Simulation summary

tetragonal NiCu4 (No. 87), +1.2% biaxial strain parallel to (001) by r²SCAN+rVV10 → volume 11.1 Å3/atom
rhombohedral Ag6N2O6SeS (No. 146) by AM05 → volume 14.8 Å3/atom
Be2Zn4S5Se (P3m1) by PBEsol → volume 18.0 Å3/atom
rhombohedral InS (indium monosulfide) (No. 160), -3.6% biaxial strain parallel to (0001) by PET-MAD-S 1.6+D3(BJ) (machine-learned potential) → volume 24.9 Å3/atom [experiment: unstrained InS (Pnnm): volume 23.29 Å³/atom (diffraction)]
orthorhombic Sc3Hf2AlRh6 (No. 71) by r2SCAN → volume 16.3 Å3/atom
delafossite cuprous ferrite by HISS → volume 11.3 Å3/atom [experiment: volume 11.41 Å³/atom (diffraction)]
orthorhombic B2NP (No. 31), uniaxial strain ε = -1.5% along [010] by GFN1-xTB (tight binding) → volume 8.7 Å3/atom
monoclinic Ba2Ga2O5 (No. 12) by SevenNet-l3i5 (machine-learned potential) → volume 15.6 Å3/atom
ScAlTa2O8 (Imm2) by r2SCAN → volume 11.1 Å3/atom
monoclinic TeSe2 (No. 12), uniaxial strain ε = +1% along [001] by r²SCAN+D3(BJ) → volume 28.1 Å3/atom
GaAl3AsSb3 (R3m) by r2SCAN → volume 27.6 Å3/atom
SrLaSi2 (Pmc21) by HSE06 → volume 26.3 Å3/atom